Calculated properties

In experiments on bulk GeI2 (P-3m1), the band gap is 2.59 eV (optical measurement). rVV10 gives a nanosheet of GeI2 (germanium(II) iodide) (P63mc) (2-layer slab) a calculated smallest direct gap of 2.157 eV. HSE06 gives a neutral Te vacancy in a sheet of TeAsCl (36-atom cell) (remark: doubtful) an ionization potential of 6.5 eV. r2SCAN+rVV10 predicts that substitutional aluminum on the indium site in Ti3InS6 (R-3) (1-in-4 replacement) has a substitution energy of -0.3 eV. r2SCAN+D3(BJ) predicts that Zr2O2TeS (Imma) has a volume of 18 Å³ per atom. HSE06 gives BaSr2LaIn4 (I4/mmm) a density of states within about 0.4 eV of the Fermi level of 0.494 states/eV per atom and an energy of mixing from Sr3LaIn4 and Ba3LaIn4 in the P4/mmm structure of 2.472 meV/atom. HSE06 gives a (100)-oriented film of Ba3Al2GeSi (thickness: approx. 11 Å, indexing: ordered cell, substitution: Mg for outermost Al) a calculated band gap of 0.0 eV. PBEsol gives Ni3Ag5Au4In4 (P-43m) a density of states within about 0.4 eV of the Fermi level of 0.403 states/eV per atom. HISS gives a sheet of MnAsS4 a work function of 5.8 eV. HSE06+D3(BJ) predicts that a neutral selenium vacancy defect (next to 1 Mo and 2 V) in Mo3VS6Se2 (Pm) (24-atom host supercell) (remark: doubtful: the average over energy may be far from the value at the Fermi level itself, and can even change the other way) has a density of states within about 0.4 eV of the Fermi level of 0.068 states/eV per atom. N12 gives Fe2Al (I4/mmm) a density of states within about 0.2 eV of the Fermi level of 0.848 states/eV per atom, a mean Fermi velocity of 2.914 10⁵ m/s, a spin polarisation near the Fermi level of -42.73 % and a largest spin moment on one atom of 2.091 μB. HSE06 gives Co2PdNi6 (C2/m) a density of states within about 0.2 eV of the Fermi level of 0.338 states/eV per atom, a spin polarisation near the Fermi level of -40.05 % and a largest spin moment on one atom of 2.151 μB. PBEsol predicts that WCr3 (Fm-3m) (remark: doubtful) has a density of states within about 0.4 eV of the Fermi level of 0.796 states/eV per atom. PBEsol gives Ge substituting for Al in Pu3Al (P4mm) (1 in 8) a density of states within about 0.4 eV of the Fermi level of 2.465 states/eV per atom, a spin polarisation near the Fermi level of 0.35 %, a net spin moment of the cell of 0.188 μB and a largest spin moment on one atom of 3.653 μB. PET-OMAD-S (machine-learned potential) predicts that neutral antisite scandium on the yttrium sublattice (site 3 of 3) in Y3Sc2GaN6 (Cm) (relative to the pure elements, supercell of 36 atoms) has a formation energy of -0.4 eV. PBEsol gives ordered Na0.5Li0.5O (P63/mmc) a mean electron effective mass of 0.55 electron masses. In the lab, Si2N2O (Cmc21) shows a formation enthalpy of -1.84 eV/atom (sinoite, 298.15 K). LAK gives sinoite (disilicon dinitride oxide) a formation energy of -1.9 eV per atom. optB88-vdW gives a neutral Nb vacancy (site 1 of 5) in Nb14VSn (P4/mmm) (32-atom cell, from the pure elements) (remark: doubtful: it includes the strain energy of another functional's geometry) a formation energy of 2.2 eV. When TaB (Cmcm) is measured, the work function is 2.9 eV. BEEF-vdW gives a (100) slab of CrB-type tantalum monoboride (9.8 Å thick film) a work function of 4.4 eV. r2SCAN+D3(BJ)-ATM predicts that a neutral aluminum vacancy defect in Na3AlAs2 (Ibam) (relative to the pure elements, supercell of 48 atoms) has a formation energy of 3.8 eV. MS-PBEl predicts that MgZrRuRh (P4mm) has a density of states within about 0.4 eV of the Fermi level of 0.457 states/eV per atom. r²SCAN predicts that a neutral V vacancy (site 2 of 3) in V3Rh5 (Amm2) (32-atom cell) has a mean outward shift of the defect site's first shell of neighbours of -0.032 Å and a largest shift of a host atom of 0.103 Å. LDA predicts that a (11-20) slab of Sc4SnBiN2 (P-6m2) (6.6 Å thick film) has a calculated band gap of 0.0 eV. PBEsol gives neutral antisite phosphorus on the indium sublattice in Pt4InP (P4/mmm) (24-atom host supercell) a density of states within about 0.4 eV of the Fermi level of 0.335 states/eV per atom. PBEsol gives NaAg3Al2B2S8 (C2) a mean electron effective mass of 0.24 electron masses. r2SCAN0 gives a neutral O interstitial in Hf2Pt2S3Se5 (P3m1) (48-atom cell) a calculated widest gap near the Fermi level of 1.626 eV and a calculated gap between filled and empty levels of 1.626 eV. BEEF-vdW gives a (001) slab of LaAlGe2 (Cmcm) (9.4 Å thick film) (remark: doubtful: it includes the strain energy of another functional's geometry) a surface energy of 0.5 J/m². SOGGA predicts that Pt4In (Imma) has a density of states within about 0.2 eV of the Fermi level of 0.657 states/eV per atom. HSE06 gives a (11-20) slab of BaIrAlO6 (P312) (10.1 Å thick film) (remark: doubtful: it includes the strain energy of another functional's geometry) a surface energy of 0.6 J/m². HSE06 gives a (110) slab of MgHf2Ir3 (P4/mmm) (6.7 Å thick film) a work function of 4.5 eV. HSE06 predicts that As substituting for Ge in Y8GaGe3Te4 (R-3m) (1 in 6) has a density of states within about 0.4 eV of the Fermi level of 0.269 states/eV per atom. PET-OMAD-S (machine-learned potential) gives ordered GaP0.5Sb0.5 (Pmn21) a bulk modulus of 61 GPa. r2SCAN+rVV10 predicts that K4Ta3BiO12 (Im-3m) has a calculated widest gap near the Fermi level of 1.388 eV and a calculated gap between filled and empty levels of 1.388 eV.